At the GGA-PBEsol level, Mn2AlP2 (Cmmm) shows a net spin moment of 0.8 μB per atom.

According to LDA, ordered W0.5Mo0.5SSe (P3m1, no. 156) has a mean atomic volume of 18 Å³/atom.

According to revTPSS, ordered Ge1.5Si1.5N4 (P-6, no. 174) (+3% (0001) biaxial strain) has a calculated band gap of 2.6 eV.

According to GW (G0W0@PBE), Y2GeSiO7 (Cm, no. 8) (+1% (010) biaxial strain) has a calculated lowest direct bandgap of 6.477 eV.

At the PET-MAD-S 1.6 (machine-learned potential) level, Ga2Al2B3As7 (I-4m2, no. 119) (-2.4% uniaxial strain parallel to [100]) shows a ΔE vs. the undeformed cell of 5.409 meV per atom and a uniaxial stress (tension positive) of -3.942 GPa.

According to GGA-PBE, NaSbSTe (Pmm2, no. 25) (at 4 gigapascals) has a distance from Na to its farthest first-shell neighbor of 2.926 Å and a volume strain εV of -9.887 %.

At the GFN1-xTB (tight binding) level, Ge3C (P3m1, no. 156) shows a second-order elastic constant C44 of 35.93 GPa.

According to GGA-PBE, ordered Hf0.5Zr0.5WSi (P-62m, no. 189) has a density of 11.46 g/cm³, an average nearest-neighbour interatomic distance of 2.632 Å, a unit-cell edge length a of 7.058 Å, a cell parameter along the c axis of 6.986 Å and a W-site bond length averaged over the 4 nearest neighbours of 2.591 Å.

According to vdW-DF-cx, molybdenum phosphide (P-6m2, no. 187) has a ΔHf of -0.7 eV atom⁻¹.

According to WC, PbSn4S5 (I4/mmm, no. 139) (+1.6% (001) biaxial strain) has a ΔE vs. the undeformed cell of 6.262 meV per atom and a mean in-plane stress (negative in compression) of 2.430 GPa.

According to LAK, Pb3S2Se (I4/mmm, no. 139) has a calculated band gap of 1.2 eV.

At the GGA-PBE level, Ru4IrNi3 (Fmm2, no. 42) (-2% (010) biaxial strain) shows an electronic DOS in a window of about ±0.2 eV centered on the Fermi energy of 1.341 states/eV per atom.

According to GGA-PBEsol, GaAlO3 (Cm, no. 8) (+1.5% (001) biaxial strain) has a distance from Al to its farthest first-shell neighbor of 2.026 Å and a lattice strain Δd/d0 of the (001) planes of -0.837 %.

According to MACE-MPA-0 (machine-learned potential), orthorhombic perovskite barium titanate (ε_biax = -4.5% in the (010) plane, all other strains zero) has a ΔE vs. the undeformed cell of 63.86 meV per atom and a mean in-plane stress (negative in compression) of -19.44 GPa.

According to LDA, thenardite (sodium sulfate) (+1% uniaxial strain parallel to [100]) has a distance from Na to its farthest first-shell neighbor of 2.446 Å and a ⟨ε⊥⟩ of -0.271 %.

At the PET-OMat-S (machine-learned potential) level, Ti2AlC MAX phase (P63/mmc) (at 3 GPa) shows a mean atomic volume of 14 Å³/atom.

At the GGA-PBEsol level, ordered Hf0.5Ti0.5O2 (I-4m2, no. 119) (-1% (001) biaxial strain) shows a calculated band gap of 2.4 eV. Experimentally, Hf0.5Ti0.5O2 (orthorhombic, Pbcn) has an optical gap of 3.42 eV (film, annealed, indirect allowed transition, XPS Hf:Ti 0.38:0.62, optical absorption).

At the PBE+D3(BJ) level, TaWSe4 (P-6m2, no. 187) shows a ΔHf of -0.7 eV atom⁻¹.

According to LDA+U, ScCu2InO4 (C2/m, no. 12) (-4.5% (010) biaxial strain) has an electron band mass of 0.51 m0.

At the MACE-MPA-0 (machine-learned potential) level, WPbO4 (Pnna) shows a Debye characteristic temperature from elastic data of 253.3 K.

At the PET-MAD-S 1.6 (machine-learned potential) level, CdCuS2 (P3m1, no. 156) shows a second-order elastic constant C44 of 11.66 GPa, a νH of 0.380, a longitudinal wave velocity of the polycrystalline aggregate of 4.372 km/s, a transverse elastic wave velocity in the polycrystal of 1.926 km/s and a Debye characteristic temperature from elastic data of 234.7 K.

According to MACE-MPA-0 (machine-learned potential), orthorhombic TiNiSi has a mean atomic volume of 13 Å³/atom. When it is measured, the volume is 13.19 Å³/atom (diffraction).

According to GGA-PBE, CuAu-ordered GaAlAs2 (P-4m2) has a mean atomic volume of 24 Å³/atom.

According to WC, Si6C5Ge (Cm, no. 8) (-4.5% (010) biaxial strain) has an electronic DOS in a window of about ±0.4 eV centered on the Fermi energy of 0.052 states/eV per atom.